WC predicts that RbBiV2O6 (I-42m) (remark: doubtful: it includes the strain energy of another functional's geometry) has a formation energy of -1.98 eV per atom.
WC predicts that hexagonal WC (P-6m2) has a density of states within about 0.2 eV of the Fermi energy of 0.148 states/eV per atom.
r2SCAN meta-GGA gives S (#15) a calculated minimum direct energy gap of 2.309 eV.
When unstrained TiB (Pnma) is measured, the volume is 10.67 Å³/atom (diffraction). BEEF-vdW predicts that B27-TiB (uniaxially strained by +4.5% along [100]) has a volume per atom of 10.9 Å^3/atom.